Calculated properties

Crystal	Symmetry	System	experimental value	Theory	Remark	Magnetization M [μB/atom]
BaFe2O6Ti	R3	uniaxial [0001] strain of -1%	-	DFT (PBEsol)	-	0.00
CoCu2	P-3m1	at 4 gigapascals	-	DFT (PBEsol)	-	0.51
NiPt	P-6m2	at the lattice parameters of NiAg	unstrained Ni0.5Pt0.5 (alloy, Fm-3m): saturation moment per atom 0.22 μB (average moment per atom)	r2SCAN meta-GGA	-	0.55
FeS2Se2V	P-6m2	-	-	DFT-LDA	-	0.28
Co2NaO4Tl	C2/m	-	-	PBE+U	-	0.75
calcite-type CFeO3	-	-0.8% isotropic strain within the (0001) plane	-	DFT (PBEsol)	-	0.80
Al2LaO6Ti	Imm2	-	-	r2SCAN meta-GGA	-	0.10
WMoCo2Al4	Pmm2	-	-	vdW-DF-cx	not the ground state	0.08
IrCoAl2	P4/mmm	+2% uniaxial strain along [110], other dimensions held	-	DFT (PBEsol)	-	0.05
BrGd3O4	Cmcm	-	-	PBE+U	-	0.00
Co3Fe2Ni3	P-4m2	-0.8% isotropic strain within the (001) plane	-	DFT (PBEsol)	-	1.50
Fe4C	Pm-3m	on the lattice of Fe4N	-	r2SCAN meta-GGA	-	2.12
RhCo	Pm-3m	-	-	DFT (PBEsol)	-	1.58
Ni5Pt	Cmmm	uniaxial [001] strain of -1%	-	BLYP	-	0.60
Co2Fe3Mn	P-3m1	+2% isotropic strain within the (10-10) plane	-	DFT-LDA	-	2.07
CuVS2	P-3m1	-	-	r2SCAN meta-GGA	not the ground state	0.50
AlTb3	Pm-3m	ε = +2% along [111], all other strain components zero	-	rSCAN	-	4.95
Co3IrRu3	P3m1	uniaxial [0001] strain of -2%	-	DFT (PBE)	-	0.62
VNI	Cmmm	at 6 GPa	-	DFT (PBE)	-	0.18
CoFeO2	P3m1	ε = +1.5% along [0001], all other strain components zero	-	vdW-DF-C09	-	1.70
PdV3Zn8	P4/mmm	-	-	DFT-LDA	not the ground state	0.05
B2K2O7V2	P-31c	-	-	r2SCAN meta-GGA	-	0.00
Fe2NiPt	Cmmm	-	-	WC	-	1.61
MnO4TiZn	P4122	-	-	r2SCAN meta-GGA	-	0.00